Computed values

When Li3SbO4 (C2/c, #15) is calculated with hybrid DFT (HSE06), the theoretical E_gap is 4.96 eV.
When AgIn3As2Te2 (P-4m2, #115) is calculated with hybrid DFT (HSE06), the theoretical E_gap is 0.42 eV.
We ran hybrid DFT (HSE06) on GaBAs2 (I-42d, #122) and found that its theoretical E_gap is 1.48 eV.
When PbO (Cmcm, #63) is calculated with hybrid DFT (HSE06), the theoretical E_gap is 2.70 eV. In the lab, PbO (phase not stated) shows a band gap of 2.8 eV.
We ran r2SCAN+D3 on RbOH·2H2O (I4mm, #107) and found that its theoretical E_gap is 5.61 eV.
When CsRuTeO6 (Imma, #74) is calculated with r2SCAN+rVV10, the theoretical E_gap is 0.93 eV.
When Sr3SbBr3 (Pm-3m, #221) is calculated with r2SCAN+rVV10, the theoretical E_gap is 1.83 eV.
When CsAgTe (Cmcm, #63) is calculated with HSEsol, the theoretical E_gap is 2.42 eV.
We ran hybrid DFT (HSE06) on α-CsReO4 (I41/amd, #141) and found that its theoretical E_gap is 5.87 eV.
We ran r2SCANh on KTiCuAs2 (I-4m2) and found that its theoretical E_gap is 1.09 eV.
When NaFeAlF7 (Imma, #74) is calculated with r2SCAN+U, the theoretical E_gap is 3.72 eV.
When Ca2ZnN2 (I4/mmm, #139) is calculated with DFT (r2SCAN), the theoretical E_gap is 1.01 eV. As measured, it has a band gap of 1.6 eV (crystalline Ca2ZnN2, powder).
When Lu2PaS4 (P2/m) is calculated with hybrid DFT (HSE06), the theoretical E_gap is 0.00 eV.
We ran hybrid DFT (HSE06) on KAgAu2Se2 (C2/c, #15) and found that its theoretical E_gap is 2.17 eV.
We ran hybrid DFT (HSE06) on antifluorite K2PtCl6 and found that its theoretical E_gap is 3.06 eV.
We ran DD-r2SCANH on Na2LiPO4 (Pmn21, #31) and found that its theoretical E_gap is 8.91 eV.